AgIn$_3$As$_2$Se$_2$ (space group P-4m2, #115)
functional: r2SCAN+D3(BJ)-ATM
heat of formation: -0.44 eV/atom

L12 Mn3Ge (space group Pm-3m)
functional: MS-PBEl
near-Fermi-level density of states (DOS, window half-width ≈ 0.2 eV): 0.883 states/eV per atom
mean magnitude of the group velocity on the Fermi surface: 1.488 10⁵ m/s
spin polarization around the Fermi energy: -73.81 %
largest single-site spin moment (m$_{max}$): 2.303 μB
experiment: ordered moment = 0.87 μB (powder, for Mn, saturation magnetisation per Mn)

Pb$_2$TeBr$_2$ (space group R-3m, #166)
functional: HSE06
theoretical minimum direct band gap: 2.242 eV

LaYO$_2$BrI (space group Imm2, #44)
functional: SevenNet-l3i5+D3(BJ) (machine-learned potential)
atomic volume: 23.1 Å³/atom